At the vdW-DF2 level, KGaC2O6 (space group #148) shows an average volume per atom of 12.5 A^3/atom.
According to rev-vdW-DF2, Hf2WAl3 (space group #166) has an average volume per atom of 17.5 A^3/atom.
According to DFT (r2SCAN), CsKSb2SSe3 (space group #1) (-2.25% (001) biaxial strain) has an average volume per atom of 35.7 A^3/atom.
According to r2SCAN+SOC, HfTaV (space group Imma) has an average volume per atom of 18.0 A^3/atom.
At the DFT (r2SCAN) level, hcp Li (space group #194) shows an average volume per atom of 20.4 A^3/atom. When it is measured, the volume is 21.34 Å³/atom (78 K, diffraction).
At the MACE-MPA-0 (machine-learned potential) level, IrCu2 (space group #189) shows an average volume per atom of 13.3 A^3/atom.
According to PET-OMat-S (machine-learned potential), Li2CuP (space group #216) has an average volume per atom of 12.0 A^3/atom. Measurements on Li2CuP (P-3m1) find a volume of 13.68 Å³/atom (diffraction).
According to DFT (PBEsol), Cd2B (space group #164) has an average volume per atom of 15.8 A^3/atom.